{"compound": "Al5PSb4", "space_group": "R3m", "method": "PET-OMAD-S (machine-learned potential)", "shear modulus (Hill average) [GPa]": 28.38, "Young's modulus (Hill average) [GPa]": 72.61, "elastic constant C11 [GPa]": 96.46, "elastic constant C12 [GPa]": 34.91, "elastic constant C13 [GPa]": 30.86, "elastic constant C33 [GPa]": 107.9}
{"compound": "S8SiTi3", "space_group": "C2/m", "method": "SevenNet-0 (machine-learned potential)", "shear modulus (Hill average) [GPa]": 38.15, "Young's modulus (Hill average) [GPa]": 93.38}
{"compound": "WZ InP", "method": "MACE-MPA-0 (machine-learned potential)", "shear modulus (Hill average) [GPa]": 28.24, "Young's modulus (Hill average) [GPa]": 74.00, "elastic constant C11 [GPa]": 105.4, "elastic constant C12 [GPa]": 55.41, "elastic constant C13 [GPa]": 37.12, "elastic constant C33 [GPa]": 115.7, "observed": "InP (F-43m): shear modulus 34 GPa; InP (zincblende, F-43m): Young's modulus 92 GPa (single crystal, 300 K, any direction within (111) plane, derived from measured elastic constants, ultrasound velocity)"}
{"compound": "MgZnSe2", "space_group": "P3m1", "method": "SevenNet-l3i5 (machine-learned potential)", "shear modulus (Hill average) [GPa]": 17.47, "Young's modulus (Hill average) [GPa]": 46.79, "elastic constant C11 [GPa]": 71.63, "elastic constant C12 [GPa]": 38.32, "elastic constant C13 [GPa]": 31.99, "elastic constant C33 [GPa]": 90.28}
{"compound": "Cs2LiBiBr6", "space_group": "P4/mmm", "method": "PET-OMat-S (machine-learned potential)", "shear modulus (Hill average) [GPa]": 6.47, "Young's modulus (Hill average) [GPa]": 16.89, "elastic constant C11 [GPa]": 42.50, "elastic constant C12 [GPa]": 9.01, "elastic constant C13 [GPa]": 7.27, "elastic constant C33 [GPa]": 14.72}
{"compound": "wurtzite CdTe", "space_group": "P6_3mc", "system": "started as Cmc21", "method": "PBEsol+D3(BJ)", "shear modulus (Hill average) [GPa]": 11.60, "Young's modulus (Hill average) [GPa]": 32.13, "elastic constant C11 [GPa]": 62.59, "elastic constant C12 [GPa]": 41.95, "elastic constant C13 [GPa]": 33.90, "observed": "CdTe (F-43m): shear modulus 14.2 GPa; CdTe (zincblende, F-43m): Young's modulus 37 GPa"}
{"compound": "VMnFe4", "space_group": "P-6m2", "method": "MACE-MPA-0 (machine-learned potential)", "shear modulus (Hill average) [GPa]": 74.62, "Young's modulus (Hill average) [GPa]": 186.0, "elastic constant C11 [GPa]": 242.0, "elastic constant C12 [GPa]": 74.69, "elastic constant C13 [GPa]": 60.42, "elastic constant C33 [GPa]": 226.6}
{"compound": "N2S2SiV2", "space_group": "P-6m2", "method": "DFT (PBEsol)", "remark": "doubtful", "shear modulus (Hill average) [GPa]": 124.7, "Young's modulus (Hill average) [GPa]": 310.6, "elastic constant C11 [GPa]": 377.2, "elastic constant C12 [GPa]": 179.4, "elastic constant C13 [GPa]": 78.29, "elastic constant C33 [GPa]": 407.6}
{"compound": "KScHf2O6", "space_group": "Amm2", "method": "MACE-MPA-0+D3(BJ) (machine-learned potential)", "shear modulus (Hill average) [GPa]": 68.41, "Young's modulus (Hill average) [GPa]": 176.6, "Poisson's ratio (Hill average)": 0.291, "longitudinal speed of sound in a polycrystal [km/s]": 5.991, "transverse speed of sound in a polycrystal [km/s]": 3.255, "elastic Debye temperature [K]": 450.6}
{"compound": "NbO6ScSr2", "space_group": "P4/mmm", "method": "MACE-MPA-0 (machine-learned potential)", "shear modulus (Hill average) [GPa]": 84.19, "Young's modulus (Hill average) [GPa]": 212.1, "elastic constant C11 [GPa]": 305.9, "elastic constant C12 [GPa]": 74.43, "elastic constant C13 [GPa]": 74.52, "elastic constant C33 [GPa]": 268.2}
{"compound": "CGe3Si2Ta2", "space_group": "Cmm2", "method": "PET-MAD-S 1.6 (machine-learned potential)", "shear modulus (Hill average) [GPa]": 14.85, "Young's modulus (Hill average) [GPa]": 42.28, "Poisson's ratio (Hill average)": 0.424, "longitudinal speed of sound in a polycrystal [km/s]": 3.721, "transverse speed of sound in a polycrystal [km/s]": 1.352, "elastic Debye temperature [K]": 179.3}
{"compound": "AlTaC2", "space_group": "P63mc", "method": "PET-OMat-S (machine-learned potential)", "shear modulus (Hill average) [GPa]": 66.62, "Young's modulus (Hill average) [GPa]": 175.7, "elastic constant C11 [GPa]": 286.6, "elastic constant C12 [GPa]": 141.3, "elastic constant C13 [GPa]": 121.0, "elastic constant C33 [GPa]": 173.1}
{"compound": "CdHgS4Zn2", "space_group": "P1", "system": "P1 order with 58% unlike pairs", "method": "PET-OMat-S (machine-learned potential)", "shear modulus (Hill average) [GPa]": 23.65, "Young's modulus (Hill average) [GPa]": 62.55, "highest zone-centre vibration of the computed cell [cm⁻¹]": 306.2, "energy relative to the Cm order with 46% unlike pairs [meV/atom]": -14.01, "Poisson's ratio (Hill average)": 0.322, "longitudinal speed of sound in a polycrystal [km/s]": 4.198}
{"compound": "cubic CsPbBr3", "space_group": "Pm-3m", "method": "DFT-LDA", "shear modulus (Hill average) [GPa]": 9.99, "Young's modulus (Hill average) [GPa]": 26.48, "elastic constant C11 [GPa]": 61.36, "elastic constant C12 [GPa]": 7.18, "elastic constant C44 [GPa]": 4.34, "observed": "C44 2.45 GPa (at 420 K, by inelastic neutron scattering, on a single crystal); CsPbBr3 (Pnma): Young's modulus 15.8 GPa"}
{"compound": "AsGaInSb", "space_group": "R3m", "method": "PET-OMat-S (machine-learned potential)", "shear modulus (Hill average) [GPa]": 26.20, "Young's modulus (Hill average) [GPa]": 66.03, "elastic constant C11 [GPa]": 86.51, "elastic constant C12 [GPa]": 30.12, "elastic constant C13 [GPa]": 21.33, "elastic constant C33 [GPa]": 94.56}
{"compound": "C5NbSi4", "space_group": "P3m1", "method": "PET-MAD-S 1.6 (machine-learned potential)", "shear modulus (Hill average) [GPa]": 129.3, "Young's modulus (Hill average) [GPa]": 320.4, "elastic constant C11 [GPa]": 426.6, "elastic constant C12 [GPa]": 101.4, "elastic constant C13 [GPa]": 77.93, "elastic constant C33 [GPa]": 472.9}
{"compound": "CaNb2O6", "space_group": "Fm-3m", "method": "r2SCAN meta-GGA", "shear modulus (Hill average) [GPa]": 102.8, "Young's modulus (Hill average) [GPa]": 264.2, "elastic constant C11 [GPa]": 451.8, "elastic constant C12 [GPa]": 80.69, "elastic constant C44 [GPa]": 67.75}
{"compound": "Co3Fe", "space_group": "Pm-3m", "system": "on the lattice of Pt3Fe", "method": "EAM (force field)", "shear modulus (Hill average) [GPa]": 32.46, "Young's modulus (Hill average) [GPa]": 85.48, "elastic constant C11 [GPa]": 105.4, "elastic constant C12 [GPa]": 63.86, "elastic constant C44 [GPa]": 43.82, "Poisson's ratio (Hill average)": 0.317}
{"compound": "CdRbSb", "space_group": "P4/nmm", "method": "vdW-DF-cx", "shear modulus (Hill average) [GPa]": 13.35, "Young's modulus (Hill average) [GPa]": 34.03, "elastic constant C11 [GPa]": 51.79, "elastic constant C12 [GPa]": 14.23, "elastic constant C13 [GPa]": 15.50, "elastic constant C33 [GPa]": 35.13}
{"compound": "Cd2Se3Sn", "space_group": "P-3m1", "method": "SevenNet-0 (machine-learned potential)", "shear modulus (Hill average) [GPa]": 21.87, "Young's modulus (Hill average) [GPa]": 58.18, "elastic constant C11 [GPa]": 82.75, "elastic constant C12 [GPa]": 44.12, "elastic constant C13 [GPa]": 43.90, "elastic constant C33 [GPa]": 84.86}
{"compound": "As8Mg3Si4Zn", "space_group": "P1", "method": "MACE-MPA-0+D3(BJ) (machine-learned potential)", "shear modulus (Hill average) [GPa]": 22.76, "Young's modulus (Hill average) [GPa]": 61.64}
{"compound": "wurtzite HgTe", "space_group": "P6_3mc", "method": "DFT (PBEsol)", "remark": "doubtful", "shear modulus (Hill average) [GPa]": 12.91, "Young's modulus (Hill average) [GPa]": 35.10, "elastic constant C11 [GPa]": 59.48, "elastic constant C12 [GPa]": 37.10, "elastic constant C13 [GPa]": 26.89, "elastic constant C33 [GPa]": 72.94, "observed": "HgTe (F-43m): shear modulus 14.6 GPa (290 K, Hill average from single-crystal stiffnesses), Young's modulus 39.4 GPa (290 K, Hill average from single-crystal stiffnesses)"}
{"compound": "CCrSiZr", "space_group": "R3m", "method": "PET-OMat-S (machine-learned potential)", "shear modulus (Hill average) [GPa]": 41.85, "Young's modulus (Hill average) [GPa]": 114.6, "elastic constant C11 [GPa]": 208.7, "elastic constant C12 [GPa]": 105.5, "elastic constant C13 [GPa]": 109.6, "elastic constant C33 [GPa]": 250.1}
{"compound": "CoFePd2", "space_group": "Fm-3m", "method": "EAM (force field)", "shear modulus (Hill average) [GPa]": 28.43, "Young's modulus (Hill average) [GPa]": 80.73, "elastic constant C11 [GPa]": 169.0, "elastic constant C12 [GPa]": 167.0, "elastic constant C44 [GPa]": 89.89, "Poisson's ratio (Hill average)": 0.420}
{"compound": "Cl4CuNa3", "space_group": "P-43m", "method": "DFT (PBE)", "shear modulus (Hill average) [GPa]": 4.24, "Young's modulus (Hill average) [GPa]": 11.96, "elastic constant C11 [GPa]": 25.05, "elastic constant C12 [GPa]": 20.24, "elastic constant C44 [GPa]": 6.21}
{"compound": "diamond cubic Si", "space_group": "Fd-3m", "method": "r2SCAN meta-GGA", "shear modulus (Hill average) [GPa]": 68.57, "Young's modulus (Hill average) [GPa]": 166.5, "elastic constant C11 [GPa]": 167.8, "elastic constant C12 [GPa]": 61.55, "elastic constant C44 [GPa]": 81.34, "observed": "shear modulus 66.2 GPa, Young's modulus 160 GPa (roughly), C11 165.78 GPa (single crystal, 298 K), C12 64.4 GPa (single crystal), C44 79 GPa (diamond, single crystal, 298 K, p-type, 160 ohm cm, Debye-Sears effect)"}
{"compound": "SeTe2Zn3", "space_group": "P3m1", "method": "Stillinger-Weber (force field)", "shear modulus (Hill average) [GPa]": 28.28, "Young's modulus (Hill average) [GPa]": 74.70, "elastic constant C11 [GPa]": 114.5, "elastic constant C12 [GPa]": 54.15, "elastic constant C13 [GPa]": 45.31, "elastic constant C33 [GPa]": 107.4}
{"compound": "CaO3Ta", "space_group": "Pm-3m", "system": "on the lattice of SrTaO3", "method": "MACE-MPA-0 (machine-learned potential)", "shear modulus (Hill average) [GPa]": 51.40, "Young's modulus (Hill average) [GPa]": 139.5, "elastic constant C11 [GPa]": 321.9, "elastic constant C12 [GPa]": 83.04, "elastic constant C44 [GPa]": 26.86, "Poisson's ratio (Hill average)": 0.357}
{"compound": "NbTi", "space_group": "Cmmm", "method": "PET-OMat-S (machine-learned potential)", "shear modulus (Hill average) [GPa]": 24.95, "Young's modulus (Hill average) [GPa]": 70.30, "Poisson's ratio (Hill average)": 0.409, "longitudinal speed of sound in a polycrystal [km/s]": 4.946, "transverse speed of sound in a polycrystal [km/s]": 1.943, "elastic Debye temperature [K]": 251.7, "observed": "NbTi (alloy, Im-3m): Debye temperature 236 K (calorimetric, low-temperature specific heat); Ti0.5Nb0.5 (alloy, Im-3m): Young's modulus 85 GPa (polycrystal, annealed 800 °C and water quenched)"}
{"compound": "Te-I", "method": "optB88-vdW", "shear modulus (Hill average) [GPa]": 17.08, "Young's modulus (Hill average) [GPa]": 42.45, "elastic constant C11 [GPa]": 39.19, "elastic constant C12 [GPa]": 10.67, "elastic constant C13 [GPa]": 25.52, "elastic constant C33 [GPa]": 68.65, "observed": "shear modulus 16 GPa (trigonal), Young's modulus 40 GPa (hexagonal), C11 32.57 GPa (single crystal), C12 9 GPa (single crystal, 293 K, ultrasonic), C13 25.7 GPa (single crystal), C33 72.2 GPa (trigonal, adiabatic)"}
{"compound": "InN3ScY", "space_group": "P3m1", "method": "r2SCAN meta-GGA", "shear modulus (Hill average) [GPa]": 109.8, "Young's modulus (Hill average) [GPa]": 275.4, "elastic constant C11 [GPa]": 361.4, "elastic constant C12 [GPa]": 111.7, "elastic constant C13 [GPa]": 93.64}
{"compound": "Sn2C3Si3", "space_group": "P3m1", "method": "MACE-MPA-0 (machine-learned potential)", "shear modulus (Hill average) [GPa]": 25.37, "Young's modulus (Hill average) [GPa]": 66.89, "elastic constant C11 [GPa]": 207.6, "elastic constant C12 [GPa]": 80.87, "elastic constant C13 [GPa]": 3.60, "elastic constant C33 [GPa]": 70.86}